First-principles data

With MACE-MPA-0 (machine-learned potential), we obtain for MgCdO₂ (Pmmn) (remark: without LO-TO splitting) a highest-frequency Γ mode without LO–TO splitting of 483 cm^-1.
Calculations on MgPb₃Se₃Te (R3m) with HSE06 (remark: without LO-TO splitting) yield a highest-frequency Γ mode without LO–TO splitting of 276 cm^-1.
With r²SCAN, we obtain for ZnCd₃Te₄ (Pmm2) (remark: without LO-TO splitting) a highest-frequency Γ mode without LO–TO splitting of 169 cm^-1.
Calculations on NiSb₂ (Fm3̄m) with PBEsol (remark: without LO-TO splitting) yield a highest-frequency Γ mode without LO–TO splitting of 136 cm^-1.
Calculations on Ti₃SiN₂ (P6₃/mmc) with PBEsol (remark: without LO-TO splitting) yield a highest-frequency Γ mode without LO–TO splitting of 603 cm^-1.
Calculations on CdBe₄S₂Se₃ (Imm2) (uniaxial strain ε = -3% along [010]) with r²SCAN (remark: without LO-TO splitting) yield a highest-frequency Γ mode without LO–TO splitting of 615 cm^-1.
Calculations on PdNiCl₆ (R3̄) with r²SCAN (remark: not the ground state; without LO-TO splitting) yield a highest-frequency Γ mode without LO–TO splitting of 313 cm^-1.
Calculations on LaPdCo4 (Cmmm) with MACE-MPA-0 (machine-learned potential) (remark: without LO-TO splitting) yield a highest-frequency Γ mode without LO–TO splitting of 242 cm^-1.
With r²SCAN, we obtain for MgPbSe₂ (P3̄m1) (remark: without LO-TO splitting) a highest-frequency Γ mode without LO–TO splitting of 247 cm^-1.
Calculations on CaCu₂AlS₄ (I4̄2m) with PBEsol (remark: without LO-TO splitting) yield a highest-frequency Γ mode without LO–TO splitting of 448 cm^-1.
Calculations on ScRu₂RhB₂ (Cmmm) with PBEsol (remark: without LO-TO splitting) yield a highest-frequency Γ mode without LO–TO splitting of 676 cm^-1.
With MACE-MPA-0 (machine-learned potential), we obtain for RbLiMgO₂ (C2/m) (remark: without LO-TO splitting) a highest-frequency Γ mode without LO–TO splitting of 569 cm^-1.
Calculations on Ir7Rh (Fm-3m) with PET-OMat-S (machine-learned potential) (remark: without LO-TO splitting) yield a highest-frequency Γ mode without LO–TO splitting of 208 cm^-1.
Calculations on GaAs (+3.6% strain along [111], no Poisson relaxation) with LDA (remark: without LO-TO splitting) yield a highest-frequency Γ mode without LO–TO splitting of 264 cm^-1. When unstrained GaAs (F-43m) is measured, the highest zone-centre phonon is 269.1 cm⁻¹ (polycrystal, 295 K, micro-Raman).
With r²SCAN, we obtain for Na2CdCl4 (Cmmm) (remark: without LO-TO splitting) a highest-frequency Γ mode without LO–TO splitting of 220 cm^-1.
With SevenNet-l3i5 (machine-learned potential), we obtain for AgTaF₆ (R3̄m) (remark: without LO-TO splitting) a highest-frequency Γ mode without LO–TO splitting of 660 cm^-1.